formula	space group	case	theory	remark	result	experimental value
K2S	Fm-3m	-	DFT-PBEsol	doubtful	hole mass (harmonic mean over directions) 3.017 m_e	-
wurtzite SZn	No. 186	-	DFT (LDA)	-	hole mass (harmonic mean over directions) 0.406 m_e	hole mass 0.49 m_e (in the basal plane, top)
rock-salt SrTe	Fm-3m	+1.6% biaxial strain in the (001) plane, other dimensions held	GLLB-SC	-	hole mass (harmonic mean over directions) 0.425 m_e	-
cubic Cd₃MgTe₄	No. 215	-	DFT-PBEsol	-	hole mass (harmonic mean over directions) 0.211 m_e; shear modulus (Hill average) 13.17 GPa; Young's modulus (Hill average) 35.60 GPa; highest zone-centre vibration of the computed cell 245.8 cm⁻¹; energy of mixing from CdTe and MgTe in the F-43m structure 2.173 meV/atom; Poisson's ratio (Hill average) 0.352	-
cubic ClF₃K₄	No. 221	-	DFT (LDA)	doubtful	hole mass (harmonic mean over directions) 1.982 m_e	-
2H-S₂Sn	-	-	PBE+D3	-	hole mass (harmonic mean over directions) 0.635 m_e	-
ScInGaN3	P3m1	-	DFT-PBE	-	hole mass (harmonic mean over directions) 0.664 m_e	-
zinc-blende CdSe	-	-	WC	-	hole mass (harmonic mean over directions) 0.124 m_e	CdSe (P63mc): hole mass 0.6 m_e (density-of-states)